rhombohedral barium iron titanium oxide (BaFe<sub>2</sub>TiO<sub>6</sub>) (space group R3), +1% strain applied along the [0001] axis
functional: PET-OMat-S (machine-learned potential)
volume: 12.4 Å³ per atom

Si2CGe (space group R3m), +1% biaxial strain in the (0001) plane
functional: LDA
volume: 14.7 Å³ per atom

monoclinic ordered ZnGe<sub>0.5</sub>Si<sub>0.5</sub>N<sub>2</sub> (space group P2<sub>1</sub>), -3% strain applied along the [100] axis
functional: PBE
volume: 11.0 Å³ per atom

tetragonal ordered Sn<sub>0.5</sub>Ge<sub>0.5</sub>C<sub>7</sub> (space group P-4m2), biaxially strained by +0.5% in the (001) plane
functional: PBE
volume: 7.7 Å³ per atom

tetragonal copper zinc tin oxide (Cu<sub>2</sub>ZnSnO<sub>4</sub>) (space group P4mm)
functional: r2SCAN+D3(BJ)
volume: 14.1 Å³ per atom

Mg4Cu3O7 (space group R-3m)
functional: r²SCAN
volume: 9.3 Å³ per atom

orthorhombic intermetallic Au<sub>3</sub>Ag<sub>3</sub>Sn<sub>2</sub> (space group Pmm2), +0.8% strain applied along the [010] axis
functional: PBEsol
volume: 18.9 Å³ per atom

orthorhombic perovskite calcium ruthenium trioxide, -0.8% strain applied along the [100] axis
functional: CHGNet 0.3.0 (machine-learned potential)
volume: 11.7 Å³ per atom
lab value: unstrained CaRuO3 (Pnma): volume 11.29 Å³/atom (diffraction)

rhombohedral manganese cobalt titanium oxide (MnCo<sub>2</sub>TiO<sub>6</sub>) (space group R3)
functional: PET-OMat-S (machine-learned potential)
volume: 10.3 Å³ per atom

trigonal calcium silver cobalt fluoride (CaAgCoF<sub>6</sub>) (space group P-31c)
functional: PBE+U
volume: 14.6 Å³ per atom

alpha-NaFeO2-type potassium bismuth sulfide
functional: r²SCAN
volume: 27.2 Å³ per atom
lab value: volume 27.18 Å³/atom (293 K, diffraction)

orthorhombic intermetallic Cu<sub>4</sub>Ag<sub>2</sub>GaSn (space group Amm2)
functional: PBEsol
volume: 14.5 Å³ per atom

monoclinic Al<sub>3</sub>PAs<sub>2</sub> (space group Cm)
functional: GFN1-xTB (tight binding)
volume: 21.5 Å³ per atom

hexagonal germania (GeO<sub>2</sub>) (space group P6<sub>4</sub>22)
functional: PBEsol
volume: 16.5 Å³ per atom
lab value: GeO2 (P42/mnm): volume 9.22 Å³/atom (diffraction)

trigonal intermetallic InAuNiSn (space group P3m1)
functional: PET-OMat-S (machine-learned potential)
volume: 20.2 Å³ per atom

SiO2 (space group Ima2), -1.2% biaxial strain in the (001) plane
functional: PET-MAD-S 1.6+D3(BJ) (machine-learned potential)
volume: 17.1 Å³ per atom
lab value: unstrained SiO2 (P3121): volume 12.58 Å³/atom (diffraction)

Zn2SnGeN4 (space group Pc)
functional: PET-OMat-S (machine-learned potential)
volume: 12.8 Å³ per atom

rhombohedral Cd<sub>2</sub>PI (space group R3m)
functional: PBE+D3(BJ)
volume: 31.1 Å³ per atom

cubic bismuth ferrite
functional: r²SCAN
remark: doubtful
volume: 11.6 Å³ per atom
lab value: BiFeO3 (R3c): volume 12.47 Å³/atom (295 K, diffraction)

TaNbC2 (space group P-6m2), -2.4% biaxial strain in the (0001) plane
functional: PET-OMat-S (machine-learned potential)
volume: 11.3 Å³ per atom

tetragonal copper zinc indium selenide (CuZn<sub>2</sub>InSe<sub>4</sub>) (space group I-42m), at 0.5 GPa
functional: PBE
volume: 24.3 Å³ per atom

Ge3Si (space group P3m1), +1.2% uniaxial strain along [1-100]
functional: PBEsol
volume: 22.3 Å³ per atom

VSnS2Se2 (space group P3m1)
functional: PBE+D3(BJ)
volume: 21.0 Å³ per atom

tetragonal ordered Ba<sub>0.5</sub>Sr<sub>0.5</sub>TiO<sub>3</sub> (space group P4/mmm), at 6 GPa
functional: SevenNet-l3i5 (machine-learned potential)
volume: 12.3 Å³ per atom

hexagonal TaMoS<sub>2</sub>Te<sub>2</sub> (space group P-6m2)
functional: LDA
volume: 20.3 Å³ per atom

tetragonal strontium yttrium gallium oxide (SrYGaO<sub>4</sub>) (space group I4mm), at 4 GPa
functional: PBE
volume: 12.6 Å³ per atom

B2 PtTi (space group Pm-3m)
functional: PET-OMat-S (machine-learned potential)
volume: 16.0 Å³ per atom
lab value: volume 16.26 Å³/atom (diffraction)

rock-salt VC (space group Fm-3m)
functional: SCAN
volume: 8.9 Å³ per atom
lab value: volume 9.14 Å³/atom (diffraction)

CaGa2 (space group R-3m)
functional: PBE
volume: 25.2 Å³ per atom

wurtzite indium arsenide (space group P6<sub>3</sub>mc), biaxially strained by -1% in the (11-20) plane
functional: LDA
volume: 27.3 Å³ per atom
lab value: unstrained InAs (F-43m): volume 27.79 Å³/atom (diffraction)

hcp Al (space group P63/mmc)
functional: r²SCAN
volume: 16.0 Å³ per atom
lab value: Al (Fm-3m): volume 16.41 Å³/atom (diffraction)

orthorhombic ordered Ga<sub>0.75</sub>Al<sub>0.25</sub>P (space group Pmm2)
functional: CHGNet 0.3.0 (machine-learned potential)
volume: 20.8 Å³ per atom